DFT results

When the Si_Al defect (next to 2 P and 2 Sb) in In2AlPSb2 [Cm] (1 in 6) is calculated with DFT-r2SCAN, the lattice parameter a is 14.40 Å, the b-axis lattice constant is 4.405 Å, the c is 12.28 Å, the average bond length at the dopant site (4 nearest neighbors) is 2.549 Å and the atomic volume change ΔΩ/Ω0 is -0.149 %.

We ran DFT-PBEsol on the (001) facet of TaV2N [C2/m] (11.2 Å film) and found that its D(E) averaged from about 0.2 eV below to about 0.2 eV above EF is 0.791 states/eV per atom, its degree of spin polarisation around EF is -13.46 % and its largest local spin magnetic moment μ_spin is 0.879 μ_B.

When W substituting for Nb in ZrNbMn2 [Fm-3m] (1 in 8) is calculated with DFT-r2SCAN, the lattice parameter a is 6.213 Å, the average bond length at the dopant site (8 nearest neighbors) is 2.654 Å and the atomic volume change ΔΩ/Ω0 is -0.774 %.

When a (100) film of BaZn2InSn (about 9 Å thick (on the ordered crystal's own axes)) is calculated with DFT-PBEsol, the work function φ is 3.59 eV.

When the V_Mg^× defect in Mg4Bi3 [I-43d] (28-atom cell) is calculated with HSE12, the D(E) averaged from about 0.4 eV below to about 0.4 eV above EF is 0.486 states/eV per atom.

When the Se_Cl defect in Cs2HfF4Cl2 [C2/m] (1 in 8) is calculated with DFT-r2SCAN, the calculated largest spacing between adjacent energy levels near the Fermi level is 3.712 eV and the calculated electronic gap between occupied and empty levels is 0.840 eV.

Experiment gives LaCoPO (P4/nmm) a band gap of 0 eV (metallic, no gap). When LaCoPO [P4/nmm] is calculated with HSE12s, the calculated band gap is 0.00 eV.

When the Ag_As defect in Cu3AsS4 [I-42m] (1 in 4) is calculated with GAM, the D(E) averaged from about 0.4 eV below to about 0.4 eV above EF is 0.456 states/eV per atom.

We ran SCAN+rVV10 on Ru2Rh3CoAl6 [I4/mmm] (remark: doubtful) and found that its D(E) averaged from about 0.4 eV below to about 0.4 eV above EF is 0.257 states/eV per atom.

When the V_Ni^× defect (9-fold site) in Hf3Ni4Si2 [P31m] (27-atom cell) is calculated with GAM, the D(E) averaged from about 0.4 eV below to about 0.4 eV above EF is 0.668 states/eV per atom.

When Ba2In2Bi2P [C2/m] is calculated with DFT-r2SCAN, the D(E) averaged from about 0.2 eV below to about 0.2 eV above EF is 0.257 states/eV per atom.

We ran DFT-PBEsol on GaAl2P2Sb [I-4m2] (remark: without LO-TO splitting) and found that its highest optical phonon frequency at Γ is 413 cm⁻¹.